DFT results

With DFT-HSE06, we obtain for TlGaTe2 (space group Ama2) (on the lattice of CsGaTe2) a calculated band gap of 1.52 eV. Measurements on unstrained TlGaTe2 (I4/mcm) find a band gap of 0.84 eV (thermal gap from electrical transport).
With MACE-MPA-0 (machine-learned potential), we obtain for Mg3Al2O6 (space group R3m) a C44 of 49.07 GPa, a Hill-averaged Poisson ratio of 0.365, a longitudinal acoustic velocity (polycrystalline average) of 8.379 km s⁻¹, a transverse sound velocity v$_t$ of the polycrystalline aggregate of 3.864 km s⁻¹ and a Debye temperature from elastic constants of 583.6 K.
With HISS, we obtain for Fe$_4$MnPt$_3$ (space group Pmmm) an average DOS within approximately ±0.2 eV of the Fermi level of 0.332 states/eV per atom, a spin polarization P close to the Fermi level of -49.79 % and a maximum local spin moment of 4.254 μ_B.
With PBEsol+DMFT, we obtain for BaNi2O3 (space group Cmmm) a largest persistent d-electron local moment in the paramagnet of 1.801 μ_B and a largest instantaneous d-shell magnetic moment of 1.857 μ_B.
With DFT-PBEsol, we obtain for PbTi$_5$ (space group Cmmm) an average DOS within approximately ±0.2 eV of the Fermi level of 1.265 states/eV per atom.
With WC, we obtain for chalcopyrite CuAlS2 (space group I-42d) (+1% biaxial strain in the (110) plane) a calculated band gap of 1.65 eV. Experiment gives unstrained CuAlS2 (I-42d) a band gap of 3.45 eV.
Calculations on ordered Zr$_{0.5}$Hf$_{0.5}$S$_{1.75}$Se$_{0.25}$ (space group Cm) (pressurized to 8 GPa) with mBJ yield a calculated E$_g$ (direct) of 0.585 eV.
With DFT-PBEsol, we obtain for CuPS$_3$ (space group P4$_2$/mnm) (pressurized to 2 GPa) a mean atomic volume of 19.0 Å3/atom.
Calculations on In$_3$N$_7$Sc$_4$ (space group I4/mmm) (biaxial ε$_∥$ = +1%, (001) plane) with DFT-HSE06 yield a calculated E$_g$ (direct) of 1.689 eV.
With WC, we obtain for YNi3 (space group R-3m) a magnetic moment of 0.06 Bohr magnetons per atom. When it is measured, the saturation moment per atom is 0.03 μB (magnetic measurement).
Calculations on PdV$_4$ (space group Fmmm) (pressurized to 12 GPa) with AM05 yield an average DOS within approximately ±0.2 eV of the Fermi level of 1.149 states/eV per atom.
With DFT-PBEsol, we obtain for HfO$_8$Ta$_3$ (space group I4/mmm) a calculated band gap of 0.00 eV.
Calculations on Sc3Cd2In (space group P4/mmm) with PET-OMat-S (machine-learned potential) yield a G$_{Hill}$ of 30.25 GPa, a Young's modulus E in the Hill approximation of 78.75 GPa, a C11 of 80.46 GPa, a C12 of 58.15 GPa, a C13 of 59.54 GPa and a C33 of 79.91 GPa.
Calculations on CuNbO$_3$ (space group R$\bar{3}$) with DFT (LDA) yield a calculated E$_g$ (direct) of 1.285 eV. When CuNbO3 (C2/m) is measured, the smallest direct gap is 2.09 eV (powder, diffuse reflectance).
With SevenNet-l3i5+D3(BJ) (machine-learned potential), we obtain for antiperovskite InNTi$_3$ ([001] axis strained uniaxially by -0.8%) a strain-induced change in total energy of 0.554 meV/atom and a uniaxial stress σ (positive in tension) of -1.565 GPa.
Calculations on Al$_2$As$_3$In$_3$N$_2$ (space group R3m) with DFT-PBEsol yield a calculated band gap of 0.00 eV.
With DFT-r2SCAN, we obtain for Ba$_3$Fe$_2$O$_9$Pb (space group P$\bar{3}$m1) a magnetic moment of 0.53 Bohr magnetons per atom.
With DFT-r2SCAN, we obtain for Co$_4$Ga (space group I4/m) an average DOS within approximately ±0.2 eV of the Fermi level of 0.680 states/eV per atom, a spin polarization P close to the Fermi level of -55.31 % and a maximum local spin moment of 1.770 μ_B.
Calculations on Ga$_2$In$_5$PSb$_6$ (space group R3m) (biaxial ε$_∥$ = +2%, (0001) plane) with r²SCANh yield a calculated E$_g$ (direct) of 0.177 eV.
With SevenNet-0 (machine-learned potential), we obtain for Eu$_2$N$_2$O$_2$Si (space group P$\bar{3}$m1) a C11 of 127.2 GPa, a C12 of 62.59 GPa, a C13 of 59.58 GPa, a C33 of 179.0 GPa and a C44 of -9.02 GPa.
With HISS, we obtain for ordered Mg$_{0.25}$Zn$_{0.75}$Te (space group P$\bar{4}$3m) a calculated band gap of 2.69 eV. In experiments on Mg0.25Zn0.75Te (alloy, F-43m), the band gap is 2.4 eV (UV-vis-NIR transmittance).
With DFT-r2SCAN, we obtain for SrHfS3 (space group I4/mcm) an E$_{form}$ of -2.06 eV atom⁻¹.
With DFT-PBEsol, we obtain for Ga₆SSeTe (space group Cm) a Ga-site bond distance averaged over the first neighbor shell of 2.919 Å.
Calculations on Ge$_2$Hf (space group I4/mmm) with PET-OMat-S (machine-learned potential) yield a mean atomic volume of 18.1 Å3/atom. As measured, Ge2Hf (Cmcm) has a volume of 18.03 Å³/atom (diffraction).